DFT results

| compound | space group | system | theory | cell volume per atom [A^3/atom] | lab value |
|---|---|---|---|---|---|
| 1T-RhTe2 | - | - | PBEsol | 23.3 | RhTe2 (Pa-3): volume 22.27 Å³/atom (diffraction) |
| ThPd2Ge2 | I4/mmm | - | PBEsol | 18.5 | - |
| TaO2H | P4/mmm | - | PBE | 14.4 | - |
| AlBN2 | P-6m2 | at 2 GPa | PBE+D3(BJ) | 11.4 | - |
| InGaAl2N4 | P3m1 | - | PET-MAD-S 1.6 (machine-learned potential) | 11.9 | - |
| L21 LaCu2In | - | - | PBEsol | 19.4 | volume 20.14 Å³/atom (diffraction) |
| Zn7S4Se3 | R3m | R3m order with 43% unlike pairs | PBE | 21.5 | - |
| WSiC2 | Pm | - | PBE | 11.8 | - |
| hcp Pt | P63/mmc | - | PET-OMat-S (machine-learned potential) | 15.7 | Pt (Fm-3m): volume 15.09 Å³/atom (diffraction) |
| NiAs-type CrTe | P63/mmc | +2.4% biaxial strain in the (11-20) plane | LDA | 21.5 | unstrained CrTe (P63/mmc): volume 21.31 Å³/atom (diffraction) |
| TaW3Si3Ge | Pmm2 | -0.8% biaxial strain in the (100) plane | PET-OMAD-S (machine-learned potential) | 14.8 | - |
| NaLuO2 | R-3m | - | PBE+U | 13.6 | - |